Computed values

We ran DFT-PBEsol on Ta2Pd4AgHg2 (C2/m) and found that its mean atomic volume is 16.4 A^3/atom. When Na2ZrTeO6 (R-3) is calculated with DFT-HSE06, the mean atomic volume is 11.9 A^3/atom. Experimentally, WO3 (P21/c) has a volume of 13.22 Å³/atom (diffraction). When tungsten trioxide (No. 167) is calculated with DFT-r2SCAN (remark: doubtful: two programs disagree under PBEsol), the mean atomic volume is 13.1 A^3/atom. We ran DFT-r2SCAN on Sc5Bi4Se (I4/mmm) and found that its mean atomic volume is 25.8 A^3/atom. We ran DFT-r2SCAN on Fe5Co3 (I4/mmm) and found that its mean atomic volume is 11.4 A^3/atom. We ran vdW-DF-cx on VIrRh4 (Cmmm) and found that its mean atomic volume is 13.6 A^3/atom. We ran PET-OMat-S (machine-learned potential) on the yttrium nickel gallium silicide Y₃NiGa₃Si₂ (No. 189) and found that its mean atomic volume is 18.9 A^3/atom. We ran DFT-PBEsol on ordered BaGeAs₀.₅P₁.₅ (No. 5) and found that its mean atomic volume is 25.9 A^3/atom. When the Sc-Ti-Ni-Pd compound ScTiNi₂Pd₄ (No. 115) is calculated with DFT-r2SCAN, the mean atomic volume is 14.2 A^3/atom. When Rh21Ni2Pt (Immm) is calculated with DFT-r2SCAN, the mean atomic volume is 13.6 A^3/atom. We ran DFT-PBEsol on RbLi₂AcBiSb (No. 12) and found that its mean atomic volume is 31.8 A^3/atom. When the Ti-Ru compound Ti₂Ru (No. 63) is calculated with DFT-r2SCAN, the mean atomic volume is 15.2 A^3/atom. We ran r2SCAN+rVV10 on the Ta-Nb-Mo compound TaNb₂Mo₃ (No. 65) and found that its mean atomic volume is 16.5 A^3/atom. We ran DFT-PBEsol on the Sc-Au-Ga compound Sc₂AuGa₃ (No. 156) and found that its mean atomic volume is 17.8 A^3/atom. As measured, NiC4N2H8O4 (C2/m) has a volume of 8.53 Å³/atom (293 K, diffraction). When NiC4N2H8O4 (C2/m) is calculated with rVV10, the mean atomic volume is 8.5 A^3/atom. We ran DFT-r2SCAN on Tl₂ZnSiTe₄ (No. 121) and found that its mean atomic volume is 31.3 A^3/atom. We ran r2SCAN+rVV10 on the Hf-Ir-Ni compound HfIrNi (No. 11) and found that its mean atomic volume is 15.4 A^3/atom. When IrAsSe (No. 198) is calculated with DFT-r2SCAN, the mean atomic volume is 17.8 A^3/atom. We ran SevenNet-0 (machine-learned potential) on hexagonal Mn3Ge (P63/mmc) and found that its mean atomic volume is 12.1 A^3/atom. We ran DFT-PBEsol on the Ta-Ir compound TaIr₈ (No. 139) and found that its mean atomic volume is 14.3 A^3/atom. We ran PET-MAD-S 1.6 (machine-learned potential) on SrCaF2 (R-3m) and found that its mean atomic volume is 23.0 A^3/atom. We ran MACE-MPA-0 (machine-learned potential) on ordered Y₂GaSn₀.₅Ge₁.₅ (No. 8) and found that its mean atomic volume is 23.0 A^3/atom. When In2SbSe (C2/m) is calculated with DFT-r2SCAN, the mean atomic volume is 26.5 A^3/atom. When the hafnium zirconium nitride HfZr₅N₆ (No. 189) is calculated with PET-OMat-S (machine-learned potential), the mean atomic volume is 13.2 A^3/atom. When AgHS (No. 39) is calculated with rVV10, the mean atomic volume is 18.8 A^3/atom. When the Nb-Rh-Co-Al compound NbRh₃Co₃Al (No. 38) is calculated with DFT-r2SCAN, the mean atomic volume is 12.8 A^3/atom. When the barium strontium bismuth sulfide BaSr₃Bi₂S (No. 107) is calculated with DFT (LDA), the mean atomic volume is 36.6 A^3/atom. We ran HSE03 on the Li-Cu-Ag-Zn compound LiCu₃AgZn₄ (No. 44) and found that its mean atomic volume is 13.9 A^3/atom. When the cesium rubidium magnesium bromide CsRb₂MgBr₅ (No. 71) is calculated with DFT-r2SCAN, the mean atomic volume is 37.3 A^3/atom. We ran r2SCAN+rVV10 on Mo₃Se₃STe₂ (No. 8) and found that its mean atomic volume is 21.9 A^3/atom. When the Cd-Zr-Sc-Bi compound Cd₄Zr₃ScBi₄ (No. 121) is calculated with BEEF-vdW, the mean atomic volume is 26.5 A^3/atom. We ran DFT-PBEsol on the Ca-Ga-Sn compound CaGa₂Sn (No. 123) and found that its mean atomic volume is 21.6 A^3/atom.